Simulation summary

| Formula | Space group | Functional | Static dielectric constant κ | measured |
|---|---|---|---|---|
| LaBr2Cl | Pm, #6 | DFT (PBEsol) | 9.6 | - |
| sphalerite (zinc sulfide) | - | DFT (PBE) | 9.5 | static permittivity 8.9 (300 K, oscillator fit to infrared reflectivity) |